DFT results

formula  space group  system  experiment  theory  remark  result
holmium chromite  Pnma  -  -  r2SCAN+rVV10  -  V/N 10.7 A^3/atom
PbZn31O16Se16  C2  -  -  r2SCANh  -  V/N 16.6 A^3/atom
In2Se5  C2/m  Sb on Se's site  -  the study of a defect (r2SCAN+rVV10, against HSE06's band edges, with one trapped carrier's self-interaction removed)  -  formation energy of the defect with the Fermi level at mid-gap, under growth conditions that favour it 0.47 eV
FeRh3Sb8  P2/m  -  -  r²SCAN  -  V/N 22.2 A^3/atom
Cu2BeSiTe4  I-42m  (110) facet  -  r2SCAN+rVV10  may be polar  E_surf 0.60 J m-2
Y2Zn15Al2  R-3m  -  -  r²SCAN  -  B0 95 GPa
chalcopyrite-type ZGP  -  Sn_P defect  -  the study of a defect (r2SCAN, along one configuration coordinate)  -  FWHM of the defect emission band at room temperature 0.24 eV; HR factor of the defect 6.3
Pr2PtO4  Cmce  -  -  HSE06  4f levels left out  computed direct gap Eg^dir 2.05 eV; computed band gap including spin-orbit coupling 1.89 eV
Ta7Nb  I4/mmm  (100) facet  -  r²SCAN  -  E_surf 2.53 J m-2
K3InSb2  Ibam  -  -  r2SCAN+rVV10  -  B0 14 GPa
MgGeAs2  I-42d  start: r²SCAN  -  G0W0 from r2SCAN  -  minimum direct G0W0 band gap (r2SCAN starting point) 1.70 eV; difference between the direct and fundamental band gaps (G0W0 from r2SCAN) 0.00 eV
strontium tungstate  P21/c  -  -  r²SCAN  -  computed direct gap Eg^dir 4.32 eV
InAl3P4  P-43m  Au_Al defect  -  r2SCAN, against HSE06's band edges  -  donor ionisation energy (EC − ED) 1.97 eV; acceptor charge transition level referenced to the VBM 1.04 eV; deepest defect level measured from the nearest band edge 1.04 eV
K3I2Br  P-3m1  -  -  r²SCAN  -  theoretical density 3.00 g/cm³; formation energy ΔEcp relative to the most competing phases 6 meV atom⁻¹; atomization energy per atom 2.86 eV per atom
ScAl3N4  Amm2  (100) facet  -  r²SCAN  -  E_surf 1.92 J m-2
Bi8Se3  R-3m  face: (0 0 1), rich: Se  -  rev-vdW-DF2  -  γ_(001) (most stable termination, Se-rich limit) 0.23 J m-2; work function Φ of the lowest-energy (001) surface termination at the Se-rich limit 5.28 eV
ScMnPt6  Fm-3m  (331) facet  -  r²SCAN  -  E_surf 2.03 J m-2
CaMgGeO4 olivine  -  neutral V_Mg defect, Mg-rich regime  -  r²SCAN  -  E_form 9.85 eV
HfAsTe  Immm  (011) facet  -  r²SCAN  -  work function Φ 5.01 eV
Cu2InGaTe2Se2  C2  Ca_i defect  -  r2SCAN+rVV10, against HSE06's band edges  -  donor ionisation energy (EC − ED) 0.28 eV; deepest defect level measured from the nearest band edge 0.28 eV
Ca2NiTeO6  P21/c  -  -  r2SCAN+U+rVV10  -  elongation of the Wulff polyhedron 1.04; flatness of the Wulff polyhedron 1.01; relative area of the most exposed facet family in the Wulff construction 22 %; mean specific surface energy of the Wulff polyhedron 1.58 J m-2; E_form (5 nm NP) -2.110 eV per atom; sphericity (Wulff construction) 0.96
L10 manganese aluminum  -  -  -  r2SCAN, harmonic  -  lowest optical phonon frequency ω_opt(Γ) in r2SCAN (< 0 if imaginary) 285 cm-1; r2SCAN maximum zone-center phonon frequency without the nonanalytic correction 321 cm-1; lowest cell-doubling phonon frequency (r2SCAN, negative if imaginary) 153 cm-1; max. imag. phonon freq. (r2SCAN, listed as negative, 0 if none) 0 cm-1; r²SCAN maximum phonon frequency ω_max 361 cm-1; average phonon frequency ⟨ω⟩ calculated with r2SCAN 241 cm-1
HgCd2S3  Cc  neutral S vacancy  -  HSE06  -  change in net spin moment caused by a single vacancy 0.00 μB
γ-Sr2GeSe4  -  -  band gap = 2.0 eV (optical)  r²SCAN  -  computed band gap 2.18 eV